DFT results

Ca2CdAsSb (Cmc21); DFT (r2SCAN) (remark: without LO-TO splitting); highest optical phonon frequency at Γ 222 1/cm
SnLa2SrO6 (R-3), -4.5% uniaxial strain along [11-20]; DFT-PBEsol (remark: without LO-TO splitting); highest optical phonon frequency at Γ 625 1/cm
Zn6PbS6Se (R3m); DFT-PBEsol (remark: without LO-TO splitting); highest optical phonon frequency at Γ 344 1/cm
GaAg2SrGe (I4mm); DFT (r2SCAN) (remark: without LO-TO splitting); highest optical phonon frequency at Γ 208 1/cm
Na2GeN2 (I4/mmm), -0.75% biaxial strain in the (100) plane; DFT (r2SCAN) (remark: without LO-TO splitting); highest optical phonon frequency at Γ 987 1/cm
Nb4CN (Cmmm); DFT (r2SCAN) (remark: without LO-TO splitting); highest optical phonon frequency at Γ 677 1/cm
InZnRh2 (P4/mmm), -2% biaxial strain in the (110) plane; hybrid DFT (HSE06) (remark: without LO-TO splitting); highest optical phonon frequency at Γ 233 1/cm
WIrO5 (Amm2); MACE-MPA-0 (machine-learned potential) (remark: without LO-TO splitting); highest optical phonon frequency at Γ 804 1/cm
Ga2O3 (Pnma); DFT-PBEsol (remark: without LO-TO splitting); highest optical phonon frequency at Γ 771 1/cm; vs experimental value: Ga2O3 (C2/m): highest zone-centre phonon 767 cm⁻¹ (at room temperature, by Raman scattering, on a single crystal)
Sn2Pb2S2TeSe (Pm); r2SCAN+rVV10 (remark: without LO-TO splitting); highest optical phonon frequency at Γ 267 1/cm
LaAg2GeSi (I4mm), -1.2% biaxial strain in the (001) plane; HISS (remark: without LO-TO splitting); highest optical phonon frequency at Γ 369 1/cm
NaLi2BiBr6 (R-3), +1.5% biaxial strain in the (0001) plane; DFT-PBEsol (remark: without LO-TO splitting); highest optical phonon frequency at Γ 253 1/cm